bismuth oxyselenide (No. 139), +0.75% [001]/[100] shear strain by LDA (VWN) (remark: doubtful) => harmonic average of the effective mass of holes over crystal directions 0.465 m₀ [experimental value: unstrained Bi2O2Se (I4/mmm): hole mass 2.41 m_e (single crystal, longitudinal, ARPES)]
MgLi2SiS2Se2 (C2) by MS0 => harmonic average of the effective mass of holes over crystal directions 1.416 m₀
Ga2BPAs2 (No. 44), (001) biaxial strain, ε = +1% by TASK => harmonic average of the effective mass of holes over crystal directions 0.197 m₀
SrCa3Zn2N2As2 (No. 6) by GLLB-SC => harmonic average of the effective mass of holes over crystal directions 0.255 m₀